DFT results

DFT (PBE) predicts that tetragonal BaNiS$_2$ in P4/nmm has a mean atomic volume of 21.8 A^3/atom. Experiment gives it a volume of 21.82 Å³/atom (diffraction).
DFT (PBEsol) gives orthorhombic HfPtSi$_2$ in Pmc2$_1$ a mean atomic volume of 16.0 A^3/atom.
PET-OMAD-S (machine-learned potential) predicts that tetragonal PbSi$_2$Ge$_3$ in I$\bar{4}$m2 has a mean atomic volume of 24.3 A^3/atom.
PET-OMat-S (machine-learned potential) predicts that orthorhombic InGa$_3$SbAs$_3$ in Amm2 has a mean atomic volume of 26.9 A^3/atom.
MACE-MPA-0+D3(BJ) (machine-learned potential) gives sodalite-type zinc(II) oxide a mean atomic volume of 15.0 A^3/atom. When ZnO (P63mc) is measured, the volume is 11.90 Å³/atom (298 K, diffraction).
SCAN gives SrPd2AsP in Fmm2 a mean atomic volume of 18.5 A^3/atom.
optB88-vdW gives cubic cadmium(II) oxide (CdO) in F$\bar{4}$3m a mean atomic volume of 17.0 A^3/atom. Experiment gives CdO (Fm-3m) a volume of 12.94 Å³/atom (diffraction).
PET-MAD-S 1.6+D3(BJ) (machine-learned potential) predicts that monoclinic Sc$_4$InGa$_2$AlN$_8$ in Cm has a mean atomic volume of 10.5 A^3/atom.
r2SCAN meta-GGA gives orthorhombic La$_2$HfZrO$_7$ in Imma a mean atomic volume of 14.3 A^3/atom.
PET-OMAD-S+D3(BJ) (machine-learned potential) predicts that monoclinic W$_2$Mo$_3$S$_3$Se$_7$ in Cm has a mean atomic volume of 18.0 A^3/atom.
DFT (PBE) gives CoAl2 in P-3m1 a mean atomic volume of 14.1 A^3/atom.
MACE-MPA-0 (machine-learned potential) gives HfGeO4 in Cmmm a mean atomic volume of 11.2 A^3/atom. Experiment gives HfGeO4 (I41/a) a volume of 10.34 Å³/atom (diffraction).
PET-OMat-S (machine-learned potential) predicts that rhombohedral NiFe in R$\bar{3}$m has a mean atomic volume of 11.2 A^3/atom. When NiFe (P4/mmm) is measured, the volume is 11.49 Å³/atom (diffraction).
MACE-MPA-0+D3(BJ) (machine-learned potential) predicts that orthorhombic GaAlP$_2$ in Pmn2$_1$ has a mean atomic volume of 20.3 A^3/atom.
DFT (PBE) predicts that orthorhombic HfZrSi$_4$ in Amm2 has a mean atomic volume of 16.6 A^3/atom.
r2SCAN meta-GGA gives Al7BN8 in P3m1 a mean atomic volume of 9.8 A^3/atom.
DFT (PBE) gives monoclinic Na$_2$ZnSnO$_4$ in C2/m a mean atomic volume of 11.9 A^3/atom.
rVV10 predicts that tetragonal SnGeO$_2$ in P4mm has a mean atomic volume of 16.8 A^3/atom.
DFT (PBEsol) gives thortveitite-type indium pyrosilicate a mean atomic volume of 12.1 A^3/atom. When In2Si2O7 (C2/m) is measured, the volume is 11.89 Å³/atom (300 K, diffraction).
MACE-MPA-0 (machine-learned potential) predicts that triclinic HfSnGeSiO$_8$ in P$\bar{1}$ has a mean atomic volume of 10.7 A^3/atom.
SevenNet-l3i5 (machine-learned potential) gives pyrite-type PtSb2 in Pa-3 a mean atomic volume of 23.4 A^3/atom. Experiment gives it a volume of 22.28 Å³/atom (diffraction).
MACE-MPA-0 (machine-learned potential) predicts that YCo2Ge2 in I4/mmm has a mean atomic volume of 16.0 A^3/atom.
DFT (PBEsol) predicts that Sc2GaN3 in I4/mmm has a mean atomic volume of 10.7 A^3/atom.
DFT-LDA predicts that tetragonal CuSnO$_2$ in P4mm has a mean atomic volume of 14.6 A^3/atom.
PBE+D3(BJ) predicts that rhombohedral PtTe in R$\bar{3}$m has a mean atomic volume of 22.3 A^3/atom. Measurements on PtTe (R-3m) find a volume of 22.65 Å³/atom (diffraction).
PET-OMat-S (machine-learned potential) gives rhombohedral LiFe$_6$Si$_2$Ge$_2$ in R3m a mean atomic volume of 12.3 A^3/atom.
MACE-MPA-0 (machine-learned potential) gives monoclinic Li$_2$N$_2$S$_3$O$_3$ in C2 a mean atomic volume of 14.1 A^3/atom.
MACE-MPA-0 (machine-learned potential) predicts that ZnHg3S4 in P-43m has a mean atomic volume of 25.2 A^3/atom.
DFT (PBEsol) gives trigonal InGaAlN$_3$ in P3m1 a mean atomic volume of 12.4 A^3/atom.
DFT (PBEsol) predicts that LaSc in Pmma has a mean atomic volume of 28.9 A^3/atom.
rigid-ion Morse (force field) gives tetragonal SrBaZr$_2$O$_6$ in P4/mmm a mean atomic volume of 14.6 A^3/atom.
DFT (PBEsol) predicts that orthorhombic Ga$_3$AsN$_2$ in Cmc2$_1$ has a mean atomic volume of 14.3 A^3/atom.